DFT results

[HSE] ZrS₂ (Fm3̄m): calculated E_g^dir = 0.575 eV
[PET-MAD-S 1.6 (machine-learned potential)] LaB₂ (P6/mmm), -1.5% (112̄0) biaxial strain: V/N = 13.4 A^3/atom
[GGA-PBEsol] SnIn₂NiAu₄ (Pmm2): density ρ = 13.00 g/cc, ⟨d_NN⟩ = 2.727 Å, unit-cell parameter a = 3.369 Å, lattice constant b = 4.319 Å, unit-cell parameter c = 10.49 Å, mean distance d_avg of the 7 nearest atoms from the Ni site = 2.758 Å
[GGA-PBE] L10 FeNi (P4/mmm), ε_biax = +1% in the (001) plane, all other strains zero: lowest optical phonon frequency at Γ (imaginary shown as negative) = 195.9 1/cm
[r²SCAN] ReMo₂S₅Se (P3m1): density of electronic states g(E) within roughly 0.2 eV on either side of the Fermi level = 0.268 states/eV per atom, near-E_F spin polarization = 66.19 %, maximum site-projected spin moment = 0.713 μ_B
[GGA-PBE] TiTaCN (P3m1), in the unit cell of TaMoCN: N(E_F) = 0.674 states/eV per atom
[SevenNet-0 (machine-learned potential)] TlCu₂Se₂O₁₀ (C2/m) (remark: doubtful: it relaxed to a cell whose proportions differ from the given one's by over 8%): V/N = 17.0 A^3/atom
[GGA-PBE] Co₅Mg₂GeC₂ (P4/mbm): net magnetization = 0.00 μB per atom
[GGA-PBE] Hf₇Sr (Pmm2), +2.25% (001) biaxial strain: V/N = 25.0 A^3/atom
[PET-OMat-S (machine-learned potential)] Pd₈CoFe₃ (P2/m): bulk modulus = 145 GPa
[GFN1-xTB (tight binding)] Ge3C (P63mc): isotropic shear modulus μ (Hill approximation) = 33.60 GPa, Hill-averaged Young's modulus = 89.99 GPa, elastic stiffness c11 = 125.5 GPa, elastic stiffness c12 = 80.65 GPa, elastic stiffness c13 = 58.14 GPa, elastic stiffness c33 = 201.3 GPa
[r²SCAN] Ag₃Ca₃AsP₂ (P6̄2c): density ρ = 5.253 g/cc, ⟨d_NN⟩ = 2.770 Å, unit-cell parameter a = 7.095 Å, unit-cell parameter c = 8.422 Å
[EAM (force field)] MoW₄ (R3̄m), ε_biax = +2% in the (0001) plane, all other strains zero: energy difference ΔE with respect to the unstrained lattice = 26.00 meV per atom, average in-plane stress (σ_xx + σ_yy)/2 (tensile > 0) = 12.50 GPa
[MS2] Ni6Si2Ge (P-6), on the lattice of Pd6Si2Ge: density of electronic states g(E) within roughly 0.2 eV on either side of the Fermi level = 0.357 states/eV per atom
[PET-OMat-S (machine-learned potential)] FeN (I4/mmm): V/N = 8.2 A^3/atom [experiment: FeN (F-43m): volume = 9.99 Å³/atom (diffraction)]
[GGA-PBE] Pd₃Li (Pm3̄m), in the unit cell of LiAu₃: density of electronic states g(E) within roughly 0.2 eV on either side of the Fermi level = 1.186 states/eV per atom, average band velocity magnitude at E_F = 2.702 10⁵ m/s
[GGA-PBEsol] HgTi₃ (Pm3̄m) (remark: doubtful): average band velocity magnitude at E_F = 2.387 10⁵ m/s
[GGA-PBE] PdCoSi₂ (P4/mmm) (remark: doubtful: it includes the strain energy of another functional's geometry): formation energy = -0.27 eV atom⁻¹
[LAK] Mn₃PrC₂ (P6/mmm) (remark: doubtful): net magnetization = 0.92 μB per atom
[HSE] In2SSe2 (P-3m1), +1% biaxial strain in the (0001) plane: calculated E_g^dir = 1.241 eV
[PET-OMAD-S (machine-learned potential)] MgPbAs2 (P3m1): formation energy = -0.06 eV atom⁻¹
[PBE+D3(BJ)] In3GaSe4 (P3m1): isotropic shear modulus μ (Hill approximation) = 15.58 GPa, Hill-averaged Young's modulus = 39.31 GPa, elastic stiffness c11 = 67.82 GPa, elastic stiffness c12 = 21.98 GPa, elastic stiffness c13 = 12.47 GPa
[GGA-PBEsol] CoMnSc₁₂Te₄ (P6̄2m), +2.25% (0001) biaxial strain: unit-cell parameter a = 7.795 Å, unit-cell parameter c = 7.364 Å, density ρ = 4.986 g/cc, ⟨d_NN⟩ = 2.823 Å, minimum first-shell coordination distance d_min of Co = 2.578 Å, longest Co bond length in the first coordination shell = 2.578 Å
[PBE+D3(BJ)] PbLi₂GeS₄ (I4̄), -1% (001) biaxial strain: hole effective mass m_h* harmonically averaged over directions = 0.968 mₑ
[DFT-LDA] NbLi₂AsO₆ (R3): V/N = 9.9 A^3/atom
[GGA-PBEsol] AlIn₂P₃ (P3m1): elastic stiffness c13 = 40.75 GPa, elastic stiffness c33 = 138.0 GPa, elastic stiffness c44 = 31.23 GPa, ν (Hill average) = 0.288, Vickers hardness predicted by an empirical model = 5.399 GPa, longitudinal acoustic velocity (polycrystalline average) = 5.420 km/s
[GGA-PBE] Hf3ZrO8 (Amm2), -2.4% uniaxial strain along [010], other dimensions held: average electron effective mass = 0.93 mₑ
[GGA-PBEsol] AlB₂ (P6/mmm): unit-cell parameter a = 2.999 Å, unit-cell parameter c = 3.259 Å, density ρ = 3.179 g/cc, ⟨d_NN⟩ = 1.947 Å [experiment: a = 3.009, c = 3.262 Å (AlB2 type), density = 3.16 g/cm³]
[r²SCAN] GeSi₂O₆ (C222), uniaxial ε_[100] = +1%, ε_⊥ = 0: energy difference ΔE with respect to the unstrained lattice = 0.914 meV per atom, uniaxial stress σ (positive in tension) = 2.018 GPa
[SCAN] CaB₂PtO₆ (R3̄), ε_biax = +1.5% in the (101̄0) plane, all other strains zero (remark: doubtful): average electron effective mass = 2.47 mₑ
[r²SCAN] Ge₆SeTe₅ (Cm), +1% (001) biaxial strain: longest Ge bond length in the first coordination shell = 3.371 Å, out-of-plane strain ε_⊥ for the (001) orientation = -0.831 %
[r2SCAN+rVV10] Hg₃LiO₂ (R3̄m): density of electronic states g(E) within roughly 0.2 eV on either side of the Fermi level = 0.232 states/eV per atom